DFT results

Cd3SnSe4 [I-42m, #121], under uniaxial strain of +2% in the [100] direction, other dimensions fixed
functional: DFT (LDA)
strain energy per atom: 2.306 meV/atom
uniaxial stress (+ tensile, − compressive): 1.251 GPa

CdAsSe3 [R-3]
functional: r2SCAN+D3(BJ)
density ρ: 5.472 g/cm3
average nearest-neighbor distance: 2.412 Å
unit-cell parameter a: 6.610 Å
c lattice constant: 20.41 Å
mean bond length between the As site and its 4 nearest neighbours: 2.347 Å

YScAs2 [R-3m, #166]
functional: SCAN+rVV10
mean atomic volume: 22.3 Å3/atom

Ag2In2Zr2Te5Se [Pm, #6]
functional: PET-MAD-S 1.6 (machine-learned potential)
polycrystalline transverse sound velocity: 1.422 km s⁻¹
θ_D from the mean sound velocity: 153.7 K

rock-salt HfN [Fm-3m], +1.6% uniaxial strain along [111]
functional: DFT-HSE06
density of states N(E) averaged over approximately E_F ± 0.2 eV: 0.261 states/eV per atom
average electron speed at the Fermi level: 12.28 10⁵ m/s
strain energy per atom: 2.415 meV/atom
uniaxial stress (+ tensile, − compressive): 4.628 GPa

MgCd2Zn2O5 [R3m, #160], +1% isotropic strain within the (10-10) plane
functional: DFT-HSE06
mean atomic volume: 13.7 Å3/atom

Ir2SnPb3 [Pn-3m, #224], +1.5% shear deformation between [001] and [110]
functional: DFT-HSE06
remark: doubtful: the cell may not be fully relaxed
strain energy per atom: -0.508 meV/atom
shear stress τ: 0.012 GPa

RbNaSc2S4 [P-6m2, #187]
functional: DFT-HSE06
theoretical minimum direct band gap: 3.560 eV

Ge2O3 [P21/c, #14]
functional: DFT-r2SCAN
remark: without LO-TO splitting
highest optical phonon frequency at Γ: 697 1/cm

Cu2ZnSiS3Te [Cm, #8]
functional: DFT-r2SCAN
mean atomic volume: 19.8 Å3/atom

stannic sulfide [I4/mmm, #139]
functional: rVV10
mean atomic volume: 21.7 Å3/atom

Heusler MnCo2Sn, +2.25% shear deformation between [110] and [001]
functional: PBEsol+SOC
magnetic moment: 1.26 μ_B/atom
lab value: unstrained MnCo2Sn (Fm-3m): saturation moment per atom 1.24 μB (low temperature compared to Tc, SQUID magnetometry)

Ag2InGaTe4 [I-4, #82], P = 4 GPa
functional: r2SCANh
theoretical E_gap: 1.44 eV
lab value: AgGa0.5In0.5Te2 (alloy, I-42d): band gap 1.16 eV (film, 295 K, optical absorption edge)

Ag2AsOF5 [Imm2]
functional: DFT-PBEsol
formation enthalpy: -1.43 eV atom⁻¹

MgLaSn [I4/mmm, #139]
functional: AM05
remark: doubtful: it includes the strain energy of another functional's geometry
formation enthalpy: -0.63 eV atom⁻¹

SiGe [P-6m2, #187], +3.6% shear deformation between [0001] and [11-20]
functional: DFT-r2SCAN
softest optical mode frequency at q = 0 (negative if unstable): 66.72 1/cm

GaMoO4F [P4/nmm, #129], P = 4 GPa
functional: HSE12s
mean atomic volume: 12.5 Å3/atom

Ba4ZnCd [Cmmm, #65]
functional: vdW-DF-C09
remark: doubtful: it relaxed to a cell whose proportions differ from the given one's by over 8%
formation enthalpy: -0.10 eV atom⁻¹

Pd2Si3 [P63/mmc, #194], +1.2% [0001] uniaxial strain
functional: DFT-HSE06
theoretical E_gap: 0.00 eV

MgHg4STe4 [I-4m2, #119], +1.5% isotropic strain within the (001) plane
functional: r2SCAN+D4
mean atomic volume: 32.9 Å3/atom

TiWSi2 [Pmn21, #31]
functional: DFT-PBEsol
softest optical mode frequency at q = 0 (negative if unstable): 127.7 1/cm
electron-phonon coupling parameter: 0.341
electron mean free path (EMFP) at 300 K: 4.541 nm

α-vanadia, +3% [010] uniaxial strain
functional: DFT-r2SCAN
softest optical mode frequency at q = 0 (negative if unstable): 69.92 1/cm

Zn3Al2S5Se [R3], -0.5% biaxial strain in the (0001) plane
functional: RS-DDH
theoretical minimum direct band gap: 3.833 eV

plumbic oxide [I4/m, #87], under uniaxial strain of -4.5% in the [110] direction, other dimensions fixed
functional: DFT-PBEsol
softest optical mode frequency at q = 0 (negative if unstable): 42.43 1/cm